[CHGNet 0.3.0+D3(BJ) (machine-learned potential)] Zn₂SSe in P4̄m2, tetragonal, +1% biaxial strain in the (001) plane (remark: without LO-TO splitting): maximum zone-center phonon frequency (no LO-TO splitting) = 246 cm^-1
[GFN1-xTB (tight binding)] Al₄PAs₃ in Pmm2, orthorhombic (remark: without LO-TO splitting): maximum zone-center phonon frequency (no LO-TO splitting) = 404 cm^-1
[DFT (PBEsol)] rock-salt CsCl in Fm-3m, -1% uniaxial strain along [110] (remark: without LO-TO splitting): maximum zone-center phonon frequency (no LO-TO splitting) = 100 cm^-1 [lab value: CsCl (Pm-3m): highest zone-centre phonon 101 cm⁻¹ (film, far-infrared transmission)]
[MACE-MPA-0 (machine-learned potential)] B4 magnesium sulfide (remark: without LO-TO splitting): maximum zone-center phonon frequency (no LO-TO splitting) = 315 cm^-1 [lab value: MgS (Fm-3m): highest zone-centre phonon 240 cm⁻¹ (infrared spectroscopy)]
[DFT-LDA] CaF2-type cobalt disilicide, -1.5% biaxial strain in the (111) plane (remark: without LO-TO splitting): maximum zone-center phonon frequency (no LO-TO splitting) = 366 cm^-1
[PBE+D3] PbAg₂AsI in P3m1, trigonal (remark: without LO-TO splitting): maximum zone-center phonon frequency (no LO-TO splitting) = 185 cm^-1
[MACE-MPA-0 (machine-learned potential)] AlYBN₃ in P3m1, trigonal (remark: without LO-TO splitting): maximum zone-center phonon frequency (no LO-TO splitting) = 1093 cm^-1
[MACE-MPA-0 (machine-learned potential)] Au₃InO₂ in Pmma, orthorhombic (remark: without LO-TO splitting): maximum zone-center phonon frequency (no LO-TO splitting) = 480 cm^-1
[DFT (PBEsol)] InGaAsBi in Pmm2, orthorhombic (remark: without LO-TO splitting): maximum zone-center phonon frequency (no LO-TO splitting) = 209 cm^-1
[MACE-MPA-0 (machine-learned potential)] CuCd₃O₄ in C2/m, monoclinic (remark: without LO-TO splitting): maximum zone-center phonon frequency (no LO-TO splitting) = 440 cm^-1
[r2SCAN meta-GGA] thorium monosilicide (ThSi) in P6₃/mmc, hexagonal, +3% uniaxial strain along [0001] (remark: without LO-TO splitting): maximum zone-center phonon frequency (no LO-TO splitting) = 262 cm^-1
[PET-MAD-S 1.6 (machine-learned potential)] NbPF in Cmmm (remark: without LO-TO splitting): maximum zone-center phonon frequency (no LO-TO splitting) = 487 cm^-1
[MACE-MPA-0 (machine-learned potential)] ZnCaO₂ in C2/m, monoclinic (remark: without LO-TO splitting): maximum zone-center phonon frequency (no LO-TO splitting) = 477 cm^-1
[bond-order (force field)] CdZnTe₂ in P4̄m2, tetragonal, +1.2% biaxial strain in the (001) plane (remark: without LO-TO splitting): maximum zone-center phonon frequency (no LO-TO splitting) = 234 cm^-1
[PW91] Cd2AsCl in P3m1, +2% uniaxial strain along [0001], other dimensions held (remark: without LO-TO splitting): maximum zone-center phonon frequency (no LO-TO splitting) = 201 cm^-1
[DFT (PBEsol)] OsRuAl4 in C2/m (remark: without LO-TO splitting): maximum zone-center phonon frequency (no LO-TO splitting) = 460 cm^-1
[PET-MAD-S 1.6 (machine-learned potential)] cubic spinel germanium nitride, +0.75% biaxial strain in the (001) plane (remark: without LO-TO splitting): maximum zone-center phonon frequency (no LO-TO splitting) = 836 cm^-1 [lab value: unstrained Ge3N4 (Fd-3m): highest zone-centre phonon 856 cm⁻¹ (powder, Raman spectroscopy)]
[r2SCAN meta-GGA] WSeTe, free-standing 2D crystal (remark: without LO-TO splitting): maximum zone-center phonon frequency (no LO-TO splitting) = 281 cm^-1
[SevenNet-l3i5 (machine-learned potential)] Nb3N2 in R-3m (remark: without LO-TO splitting): maximum zone-center phonon frequency (no LO-TO splitting) = 570 cm^-1
[SevenNet-l3i5 (machine-learned potential)] Zr4TiO10 in R-3m (remark: without LO-TO splitting): maximum zone-center phonon frequency (no LO-TO splitting) = 642 cm^-1
[vdW-DF-C09] CdAu₃ in Pm3̄m, cubic (remark: without LO-TO splitting): maximum zone-center phonon frequency (no LO-TO splitting) = 167 cm^-1
[DFT (PBEsol)] cassiterite (tin dioxide), +0.75% uniaxial strain along [100] (remark: without LO-TO splitting): maximum zone-center phonon frequency (no LO-TO splitting) = 734 cm^-1 [lab value: unstrained SnO2 (rutile, P42/mnm): highest zone-centre phonon 779.5 cm⁻¹ (powder, 80 K, Raman spectroscopy)]
[PET-OMAD-S (machine-learned potential)] InGaPSb in Pmm2, orthorhombic, +1% biaxial strain in the (001) plane (remark: without LO-TO splitting): maximum zone-center phonon frequency (no LO-TO splitting) = 294 cm^-1
[GFN1-xTB (tight binding)] SiGe in Imm2, -0.75% biaxial strain in the (100) plane (remark: without LO-TO splitting): maximum zone-center phonon frequency (no LO-TO splitting) = 420 cm^-1 [lab value: Si0.5Ge0.5 (diamond-type random alloy, Fd-3m): highest zone-centre phonon 490 cm⁻¹ (film, 300 K, Raman scattering)]